According to DFT (r2SCAN), LaRh4O8 (space group #12) has a cell volume per atom of 14.1 Å³ per atom.
At the r2SCAN+U level, Tl3BaMn2F9 (space group #164) shows a cell volume per atom of 18.3 Å³ per atom.
When C2H7N3S (P21/c) is measured, the volume is 9.46 Å³/atom (200 K, diffraction). According to r2SCAN+rVV10, C2H7N3S (space group #14) has a cell volume per atom of 8.9 Å³ per atom.
At the DFT (r2SCAN) level, Ca3Ag2Au (space group #123) shows a cell volume per atom of 24.5 Å³ per atom.
At the DFT (r2SCAN) level, Y2FeCoSi4 (space group Amm2) shows a cell volume per atom of 16.4 Å³ per atom.
At the DFT (r2SCAN) level, Pd7SbTe2 (space group #139) shows a cell volume per atom of 18.5 Å³ per atom.
At the DFT (r2SCAN) level, Na2GePoO6 (space group #163) shows a cell volume per atom of 12.7 Å³ per atom.
According to DFT (r2SCAN), Fr3AuSn4 (space group #59) has a cell volume per atom of 45.7 Å³ per atom.
At the DFT (r2SCAN) level, Cu4TeS3 (space group Pmn21) shows a cell volume per atom of 18.9 Å³ per atom.
According to r2SCAN+rVV10, C12H8CdCl2N2 (space group C2/c) has a cell volume per atom of 11.7 Å³ per atom.
According to DFT (r2SCAN), Zr6ZnC4 (space group #63) has a cell volume per atom of 15.2 Å³ per atom.
At the r2SCAN+rVV10 level, Ba5Bi5Sb2 (space group #12) shows a cell volume per atom of 39.5 Å³ per atom.
According to DFT (r2SCAN), Nb2WCr (space group #123) has a cell volume per atom of 15.9 Å³ per atom.
At the DFT (r2SCAN) level, Ag3Zr2F14 (space group #2) shows a cell volume per atom of 14.9 Å³ per atom.
According to r2SCAN+rVV10, NaHgAlCl4 (space group P21/m) has a cell volume per atom of 29.0 Å³ per atom.
According to DFT (r2SCAN), Li2PbSnSeS3 (space group #8) has a cell volume per atom of 23.4 Å³ per atom.
According to DFT (r2SCAN), Sr2Ag3Sn2 (space group #12) has a cell volume per atom of 26.2 Å³ per atom.
According to DFT (r2SCAN), KNaAgF6 (space group C2) has a cell volume per atom of 17.2 Å³ per atom.
According to DFT (r2SCAN), Hf8MnPd3 (space group P4/mmm) has a cell volume per atom of 19.4 Å³ per atom.
According to DFT (r2SCAN), Mn2Ni (space group #62) has a cell volume per atom of 12.9 Å³ per atom.
At the DFT (r2SCAN) level, Sc2CuAgSn2 (space group #156) shows a cell volume per atom of 20.3 Å³ per atom.
At the DFT (r2SCAN) level, Y3Rh2Ga (space group #123) shows a cell volume per atom of 20.9 Å³ per atom.
At the DFT (r2SCAN) level, Mg2AgBi (space group #123) shows a cell volume per atom of 22.1 Å³ per atom.
According to DFT (r2SCAN), LiGaSnF6 (space group #149) has a cell volume per atom of 13.1 Å³ per atom.